Calculated properties

## trigonal CsCdInCl₆ (cesium cadmium indium chloride) (#149)
optPBE-vdW results
calculated smallest direct gap: 3.412 eV

## rhombohedral Ca₂Ir₃Si (calcium iridium silicide) (#166)
WC results
density of states within about 0.2 eV of the Fermi level: 0.637 states/eV per atom

## BaPd4O8 (R-3m)
LDA results
remark: doubtful: it includes the strain energy of another functional's geometry
formation energy: -1.1 eV/atom

## cubic Mg-Zn-Pt compound MgZnPt₆ (#225), (111) plane strained biaxially by -0.8%
HSE06 results
volume: 15 Å³/atom

## FeBr3 (R-3)
HSE06 results
remark: not the ground state
net magnetic moment: 1.2 μB/atom

## tetragonal LaSc₂ZnN (lanthanum scandium zinc nitride) (#123)
mBEEF results
density of states within about 0.2 eV of the Fermi level: 0.740 states/eV per atom

## monoclinic Ag₂AlGaS₂Te₂ (#5)
GW (G0W0@HSE06) results
calculated band gap: 2.1 eV

## tetragonal Cr₆AlSi (chromium aluminum silicide) (#123)
r²SCAN results
remark: doubtful
volume: 13 Å³/atom

## YbCuIn2 (Cmcm)
HSE06 results
remark: doubtful
density of states within about 0.2 eV of the Fermi level: 0.256 states/eV per atom

## Ir2NiCuAl6 (Amm2)
r²SCAN results
calculated band gap: 0.0 eV

## monoclinic Zn-Au-Ag compound ZnAuAg₃ (#8), Cm ordered phase, 100% dissimilar pairs
r²SCAN results
volume: 17 Å³/atom

## monoclinic C₆Cl₂N₄S₂ (#14)
r2SCAN+D3(BJ) results
volume: 15 Å³/atom
measured: volume 15.53 Å³/atom (293 K, diffraction)